DFT results

| Formula | Symmetry | System | lab value | Method | Remark | Result |
|---|---|---|---|---|---|---|
| SnMoSe4 | P2/m | - | - | MACE-MPA-0 (machine-learned potential) | doubtful: it includes the strain energy of another functional's geometry | E_f -0.30 eV atom⁻¹ |
| Ti4ZrSe10 | P-3m1 | on the lattice of Hf4ZrSe10 | - | PBE | doubtful | density of states N(E) averaged over approximately EF ± 0.4 eV 0.306 states/eV per atom |
| ordered TiS1.5Se0.5 | - | freestanding sheet, +2% uniaxial strain along a shortest lattice vector, other dimensions held | - | LDA | - | electron affinity 6.11 eV |
| monoclinic HfO2 | No. 14 | +3.6% shear strain between [001] and [010] | unstrained HfO2 (monoclinic, P21/c): band gap 5.7 eV | PBE0@PBE | - | calculated VBM–CBM gap 6.62 eV |
| monoclinic ordered Ge0.5Si0.5O2 | No. 4 | - | - | PBEsol | - | unit-cell edge length a 4.999 Å; b-axis length 5.038 Å; unit cell dimension c 7.036 Å; D_calc 3.087 g/cc; average nearest-neighbor distance 1.665 Å; β (conventional cell) 90.21 deg |
| monoclinic ordered Mg0.2Zn0.8O | No. 8 | +1% biaxial strain in the (100) plane, other dimensions held | Mg0.2Zn0.8O (alloy, Fm-3m): smallest direct gap 4.73 eV (film, abstract says band gap) | PBEsol | - | calculated direct band gap 1.005 eV |
| PtCo3Ge2Si2 | Pm | +1% uniaxial strain along [001] | - | WC | - | density of states N(E) averaged over approximately EF ± 0.2 eV 0.383 states/eV per atom |
| orthorhombic TaVW2 | No. 47 | - | - | r2SCAN | - | E_f -0.05 eV atom⁻¹ |